Computed values

RhPt (11-20) [R-3m, No. 166], 8.2 Å film / DFT-PBEsol / average distance from each atom to its closest neighbor 2.625 Å / separation of the film's two opposite outermost atomic planes 6.692 Å / smallest interatomic separation 2.577 Å
WHfMoReSe8 [Pmm2, No. 25] / DFT (LDA) / computed electronic band gap 0.00 eV
GaBP2 [R3m], under +1.6% of biaxial strain in the (0001) plane ({111} on the underlying cubic axes) / DFT (LDA) / computed largest Eg near the Fermi energy 0.578 eV / computed E_gap (HOMO-LUMO) 0.578 eV
Sr2CN2Cl2 [C2/m, No. 12] / MACE-MPA-0 (machine-learned potential) / mean atomic volume 21.6 Å³/atom [experiment: volume 20.98 Å³/atom (diffraction)]
Nb4Se5S3, sheet / DFT-PBEsol / average distance from each atom to its closest neighbor 2.502 Å / height difference Δz between the highest and lowest atoms 3.471 Å / unit cell dimension a 6.760 Å / b-axis length 11.68 Å / mean interatomic distance between sulfur and its 3 nearest neighbouring atoms 2.443 Å / mean interatomic distance between selenium and its 3 nearest neighbouring atoms 2.596 Å
GeSiO4 [C2, No. 5] / DFT-r2SCAN / conduction-band effective mass 0.65 m₀
Ga2Al3As5, (100) thin film, about 8 Å thick ({110} on the underlying cubic axes), with P for the outermost As / DFT-PBE / EA 4.13 eV
BaHgPb [C2/m], (001) surface, 12.2 Å film / DFT-PBEsol / density of states within about 0.2 eV of the Fermi energy 0.490 states/eV per atom
InGa2PAs2 [Cm], Ge substituting for P, 1 in 5 / DFT-PBEsol (remark: doubtful) / substitution energy E_sub 1.32 eV
V2CrTa3C6 [P-6, No. 174] / r2SCAN+rVV10 / mean atomic volume 10.8 Å³/atom
MoPt2, (001) thin film, about 12 Å thick, with Ag for the outermost Pt / DFT-PBE / density of states within about 0.2 eV of the Fermi energy 0.727 states/eV per atom
L12 NbCo3 (1 1 1) [Pm-3m, No. 221], 6.2 Å film / vdW-DF-cx (remark: doubtful: it includes the strain energy of another functional's geometry) / E_surf 3.32 J/m²
MgBe3O4 [Cm, No. 8] / DFT-PBE / ΔHf -2.60 eV atom⁻¹
3R-tungsten disulphide [R3m, No. 160], 2D form, 3 layers / DFT (LDA) (remark: doubtful) / EA 4.18 eV
Si2CGe (11-20) [R3m, No. 160], 6.9 Å film / DFT-PBE / E_vac − EF 4.46 eV
Ba3TiFe2O9 [P-3m1, No. 164], neutral vacancy on the Fe sublattice (VFe) (site 3 of 3), 30-atom cell / DFT-PBEsol / net magnetic moment of the simulation cell (spin only) 8 Bohr magnetons / maximum local spin moment 2.084 Bohr magnetons